{"compound": "RuNb7", "space_group": "Im-3m, no. 229", "method": "r2SCAN", "bulk modulus B [GPa]": 193}
{"compound": "Ga2O3", "space_group": "Pnma, no. 62", "system": "[100] axis strained by +2.25%, remaining dimensions unchanged", "method": "rev-vdW-DF2", "CBM effective mass [m_e]": 0.23, "experiment": "unstrained Ga2O3 (β, C2/m): electron mass 0.28 m_e (single crystal, approximate)"}
{"compound": "In2Se", "space_group": "C2/m, no. 12", "system": "at p = 4 GPa", "method": "PBEsol", "mean atomic volume [Å^3/atom]": 23.8}
{"compound": "GaMoOF2", "space_group": "P4/mmm, no. 123", "method": "SevenNet-l3i5 (machine-learned potential)", "lowest ω_opt(Γ) (< 0 if imaginary) [cm-1]": -137.8}
{"compound": "CrSr2F6", "space_group": "Cmce, no. 64", "method": "SevenNet-0 (machine-learned potential)", "lowest ω_opt(Γ) (< 0 if imaginary) [cm-1]": 28.12}
{"compound": "C20H16Br2", "space_group": "P-1, no. 2", "system": "+1.5% equibiaxial strain in (001)", "method": "HISS", "remark": "doubtful", "directionally averaged hole effective mass (harmonic mean) [m_e]": 5.506}
{"compound": "YC2", "space_group": "C2/c, no. 15", "method": "PBEsol", "ΔH_f [eV atom⁻¹]": -0.23, "experiment": "YC2 (I4/mmm): formation enthalpy -26 kcal/mol (298.15 K)"}
{"compound": "AuSr2LiO4", "space_group": "P4/mmm, no. 123", "method": "LDA", "ΔH_f [eV atom⁻¹]": -2.25}
{"compound": "gamma-PbCsI3", "system": "+0.75% equibiaxial strain in (001)", "method": "PBEsol", "mean atomic volume [Å^3/atom]": 43.8, "experiment": "unstrained PbCsI3 (Pnma): volume 44.51 Å³/atom (295 K, diffraction)"}
{"compound": "Ga2BaGeO6", "space_group": "R-3, no. 148", "method": "r2SCAN", "remark": "doubtful", "directionally averaged hole effective mass (harmonic mean) [m_e]": 1.838}
{"compound": "MgNi5As", "space_group": "P4/mmm, no. 123", "method": "PBEsol", "mean atomic volume [Å^3/atom]": 12.2}
{"compound": "NbHf3CN3", "space_group": "Amm2, no. 38", "system": "-1% equibiaxial strain in (001)", "method": "MS-PBEl", "density of states within about 0.2 eV of the Fermi energy [states/eV per atom]": 0.284}
{"compound": "Bi2BaS4", "space_group": "Cmcm, no. 63", "method": "PET-MAD-S 1.6 (machine-learned potential)", "remark": "without LO-TO splitting", "highest-frequency Γ mode without LO–TO splitting [cm-1]": 295}
{"compound": "ordered NbGa0.5Al1.5", "space_group": "R-3m, no. 166", "method": "PBEsol", "remark": "without LO-TO splitting", "highest-frequency Γ mode without LO–TO splitting [cm-1]": 540}
{"compound": "VW3Se5Te3", "space_group": "P3m1", "method": "PBEsol+DMFT", "highest long-lived on-site d-electron moment in the paramagnetic (PM) phase [μB]": 1.102, "max. d-shell μ_inst [μB]": 2.171, "m*/m_band": 1.725}
{"compound": "InHgAsSe", "space_group": "R3m, no. 160", "system": "+1.12% [1-100]/[11-20] shear strain", "method": "HSE06", "computed VBM–CBM gap [eV]": 0.20}